Simulation summary

PET-OMat-S (machine-learned potential) run on tetragonal BaCuAg2In intermetallic (I4mm) finished: mean atomic volume = 25.1 Å³ per atom
r²SCAN+rVV10 run on C10H10Cl2HgN6O2 (P-1), at 3 GPa finished: mean atomic volume = 9.5 Å³ per atom; vs observed: C10H10Cl2HgN6O2 (P-1) at ambient pressure: volume 11.54 Å³/atom (298 K, diffraction)
r²SCAN run on tetragonal TaIr3Al2 intermetallic (P4/mmm), under an applied pressure of 5 GPa finished: mean atomic volume = 13.9 Å³ per atom
PBEsol run on Ti4ReSe8 (C2/m) finished: mean atomic volume = 19.4 Å³ per atom
PET-OMAD-S (machine-learned potential) run on tetragonal Ca5PdAg4 intermetallic (P4/mmm), +1% uniaxial strain parallel to [100] finished: mean atomic volume = 23.5 Å³ per atom
r²SCAN+D3(BJ) run on rhombohedral LaFCl2 (R3m), under an applied pressure of 2 GPa finished: mean atomic volume = 22.2 Å³ per atom
r²SCAN run on tetragonal ThCuNO (P4/nmm) finished: mean atomic volume = 12.9 Å³ per atom
PBEsol run on Mn2Rh3Ge (P63/mmc) (remark: not the ground state) finished: mean atomic volume = 14.7 Å³ per atom
MACE-MPA-0 (machine-learned potential) run on tetragonal Fe4MnPd2Ni intermetallic (P4/mmm) finished: mean atomic volume = 13.0 Å³ per atom
r²SCAN run on cubic MnPd2Li intermetallic (Fm-3m) finished: mean atomic volume = 14.3 Å³ per atom
HSEsol+SOC run on RuPtCu2Al2 (Fmm2) finished: mean atomic volume = 13.6 Å³ per atom
PBEsol run on monoclinic ordered Rb0.5K0.5Cu2Cl2I (Pm), under biaxial strain of +1.5% in the (100) plane finished: mean atomic volume = 25.8 Å³ per atom